Calculations on InCu7O4 (No. 12) (biaxial ε_∥ = -3%, (001) plane) with revTPSS yield a calculated min. direct gap of 0.228 eV.
Calculations on Sr2HfSnO6 (No. 87) ((001) in-plane biaxial strain of +3%, no out-of-plane cell relaxation) with HSE06@PBE yield a calculated min. direct gap of 5.331 eV.
Calculations on Sb2WO6 (No. 41) ((001) in-plane biaxial strain of -3%, no out-of-plane cell relaxation) with PBEsol yield a calculated min. direct gap of 1.064 eV. As measured, Sb2WO6 (P-1) has a band gap of 2.42 eV (nanostructure, UV-vis absorption edge of a suspension).
With TASK, we obtain for InF3 (No. 167) a calculated min. direct gap of 6.743 eV. When it is measured, the band gap is 8.2 eV.
With PBE0, we obtain for SnGeS3Se (No. 46) (biaxial ε_∥ = +3%, (001) plane) a calculated min. direct gap of 1.601 eV.
With HSE06@PBE, we obtain for 2H-SnS2 (P-3m1) a calculated min. direct gap of 2.589 eV. As measured, it has a smallest direct gap of 2.88 eV (CdI2 type, single crystal, forbidden direct transitions, optical absorption).
With LDA, we obtain for Pb4Zn2SeTe5 (No. 6) (-1% uniaxial deformation along [100]) a calculated min. direct gap of 0.857 eV.
Calculations on KAlF4 (No. 119) with PBE yield a calculated min. direct gap of 6.429 eV.